Simulation summary

Pd2Al (space group C2/m) was studied in HISS, where its mean atomic volume equals 14.4 Å^3/atom.

cubic PbVO3 (space group Pm-3m) was studied in r²SCAN+rVV10, where its mean atomic volume equals 11.5 Å^3/atom. As measured, PbVO3 (P4mm) has a volume of 13.53 Å³/atom (300 K, diffraction).

Within PET-OMat-S (machine-learned potential), Ti4MnSe8 (space group C2/m) is found to have a mean atomic volume of 21.2 Å^3/atom.

Within r²SCAN+rVV10, Mg6TiSe8 (space group Fm-3m) is found to have a mean atomic volume of 21.2 Å^3/atom.